{"compound": "ScSiIO6", "space_group": "#149", "method": "mBJ", "optical absorption threshold at 10 per micron [eV]": 2.453, "optical reflectivity at a wavelength of 589 nm [%]": 25.39, "real refractive index (589 nm)": 3.031, "optical constant k at λ = 589 nm": 0.020, "real refractive index (193 nm)": 2.244, "optical constant k at λ = 193 nm": 1.432}
{"compound": "Hf4NbC3N2", "space_group": "#166", "method": "SevenNet-0 (machine-learned potential)", "softest optical mode frequency at q = 0 (negative if unstable) [cm-1]": 62.66}
{"compound": "cubic KCdF3", "space_group": "Pm-3m", "method": "r²SCAN+rVV10", "optical transition energy (median) [eV]": 14.23}
{"compound": "barium calcium vanadium oxide BaCaV2O7", "space_group": "#5", "method": "HSE", "calculated density [g cm⁻³]": 3.615, "⟨d_NN⟩ [Å]": 1.827, "unit-cell parameter a [Å]": 7.653, "cell parameter along the b axis [Å]": 9.646, "unit-cell parameter c [Å]": 4.953, "β angle of the conventional unit cell [degrees]": 100.5}
{"compound": "Cr2N (dichromium nitride)", "space_group": "#60", "method": "GGA-PBEsol", "B_0 [GPa]": 311, "lab value": "Cr2N (P-31m): bulk modulus 275 GPa (powder, synchrotron X-ray diffraction in a diamond anvil cell)"}
{"compound": "In7GaP5As3", "space_group": "#156", "method": "r²SCAN", "electron band mass [mₑ]": 0.06}
{"compound": "BeCdZn2TeSe3", "space_group": "#6", "method": "GGA-PBEsol", "cell volume per atom [A^3/atom]": 23.6}
{"compound": "Nb5Ni2", "space_group": "I4/mmm", "system": "at 4 GPa", "method": "GGA-PBEsol", "cell volume per atom [A^3/atom]": 15.3}
{"compound": "Ca-La-Zn compound CaLaZn", "space_group": "#107", "method": "PBEsol+D3", "calculated VBM–CBM gap [eV]": 0.00}
{"compound": "BaAgAlF6", "space_group": "P312", "system": "at 6 GPa", "method": "AM05", "remark": "doubtful", "directionally averaged hole effective mass (harmonic mean) [mₑ]": 6.121}
{"compound": "Y-Lu-Sn compound YLuSn", "space_group": "#129", "method": "GGA-PBEsol", "DOS near E_F (about ±0.2 eV) [states/eV per atom]": 0.775}
{"compound": "Ru-Pt compound Ru2Pt7", "space_group": "#162", "method": "r²SCAN", "cell volume per atom [A^3/atom]": 14.9}
{"compound": "copper silver titanium telluride Cu3AgTiTe4", "space_group": "#23", "system": "-1.6% biaxial strain in the (001) plane", "method": "HSE", "calculated VBM–CBM gap [eV]": 1.43}
{"compound": "1T-niobium ditelluride", "system": "-1.6% uniaxial strain along [11-20]", "method": "TASK", "DOS near E_F (about ±0.2 eV) [states/eV per atom]": 0.579, "mean magnitude of the group velocity on the Fermi surface [10⁵ m/s]": 4.910}
{"compound": "lithium iron sulfide LiFeS2", "space_group": "#122", "method": "evGW@r²SCAN", "calculated min. direct gap [eV]": 3.768}
{"compound": "erbium iron carbide ErFeC2", "space_group": "#38", "method": "LDA+U", "magnetization M [μ_B/atom]": 0.82}
{"compound": "NiAs-type CrS", "space_group": "P63/mmc", "system": "on the lattice of NbS", "method": "r²SCAN+SOC", "DOS near E_F (about ±0.2 eV) [states/eV per atom]": 0.494, "maximum site-projected spin moment [μ_B]": 3.743, "largest single-atom μ_orb (magnitude) [μ_B]": 0.017, "lab value": "unstrained CrS (monoclinic, C2/c): ordered moment 3.4 μB (for Cr, neutron diffraction)"}
{"compound": "Ba5N2SeS", "space_group": "#8", "method": "RS-DDH", "calculated min. direct gap [eV]": 1.631}
{"compound": "Al6AsSb5", "space_group": "#25", "method": "r²SCAN", "longitudinal acoustic velocity (polycrystalline average) [km s⁻¹]": 5.019, "transverse elastic wave velocity in the polycrystal [km s⁻¹]": 2.875, "θ_D from the mean sound velocity [K]": 311.9}
{"compound": "ScRu2BP", "space_group": "#63", "system": "on the lattice of YRu2BP", "method": "GGA-PBEsol", "B_0 [GPa]": 164}
{"compound": "RuCo2NiAl4", "space_group": "P4/mmm", "system": "+2.4% biaxial strain in the (100) plane", "method": "GGA-PBEsol", "magnetization M [μ_B/atom]": 0.01}
{"compound": "Ni-Pt-Cu compound NiPt2Cu3", "space_group": "#47", "method": "GGA-PBEsol", "longitudinal acoustic velocity (polycrystalline average) [km s⁻¹]": 4.686, "transverse elastic wave velocity in the polycrystal [km s⁻¹]": 2.266, "θ_D from the mean sound velocity [K]": 326.5}
{"compound": "palmierite-type strontium orthovanadate", "system": "+1% biaxial strain in the (10-10) plane", "method": "r²SCAN", "cell volume per atom [A^3/atom]": 14.3, "lab value": "unstrained Sr3V2O8 (R-3m): volume 14.10 Å³/atom (diffraction)"}
{"compound": "Ti7Te", "space_group": "Fm-3m", "system": "on the lattice of Zr7Te", "method": "GGA-PBEsol", "DOS near E_F (about ±0.2 eV) [states/eV per atom]": 1.867, "electron spin polarization in an energy window around E_F [%]": -0.14, "maximum site-projected spin moment [μ_B]": 0.202}